First-principles data

Q: What does DFT (r2SCAN) give for PtIn2 in Fm-3m?
A: The volume is 22.0 Å³/atom.
Measurements on it find a volume of 21.48 Å³/atom (diffraction).

Task: estimate the rVV10 result for cubic WNb in Pm-3m.
Answer: volume 17.4 Å³/atom

Task: estimate the DFT (LDA) result for C in R-3m.
Answer: volume 8.9 Å³/atom
In the lab, C (Fd-3m) shows a volume of 5.67 Å³/atom (303 K, diffraction).

Q: What does GFN1-xTB (tight binding) give for rutile (TiO2) (-2.4% biaxial strain in the (100) plane)?
A: The volume is 9.0 Å³/atom.
Experimentally, unstrained TiO2 (P42/mnm) has a volume of 10.41 Å³/atom (diffraction).

Q: What does r²SCAN+D4 give for MgZnO2 in P3m1?
A: The volume is 11.7 Å³/atom.

Task: estimate the GFN1-xTB (tight binding) result for Al2PAs in P3m1 (+3% biaxial strain in the (0001) plane).
Answer: volume 22.4 Å³/atom

Task: estimate the DFT-PBE result for tetragonal TiZrBa2O6 in P4/mmm.
Answer: volume 14.1 Å³/atom

Q: What does DFT (r2SCAN) give for cubic Ni3Zr3Sb4 in I-43d (at 2.5 GPa)?
A: The volume is 18.4 Å³/atom.
In experiments on Ni3Zr3Sb4 (I-43d) at ambient pressure, the volume is 18.60 Å³/atom (295 K, diffraction).

Task: estimate the rev-vdW-DF2 result for 3R-MoSe2.
Answer: volume 20.5 Å³/atom

Task: estimate the PET-OMat-S (machine-learned potential) result for MnCu7Sb4 in Amm2 (-1% uniaxial strain along [001]).
Answer: volume 16.6 Å³/atom

Q: What does DFT (r2SCAN) give for trigonal In3P2As in P3m1?
A: The volume is 26.6 Å³/atom.

Task: estimate the DFT (LDA) result for monoclinic Zn2SiGeP4 in Pc.
Answer: volume 18.7 Å³/atom

Q: What does DFT-PBEsol give for rhombohedral NiAgPCl in R3m?
A: The volume is 16.3 Å³/atom.

Task: estimate the PBE+U result for orthorhombic Mn5NaO8 in Pmna.
Answer: volume 11.5 Å³/atom

Task: estimate the r²SCAN+rVV10 result for cubic InCe3O in Pm-3m (remark: doubtful).
Answer: volume 24.2 Å³/atom

Task: estimate the DFT-PBEsol result for MgTiSc2 in Pmm2 (at 8 GPa).
Answer: volume 19.0 Å³/atom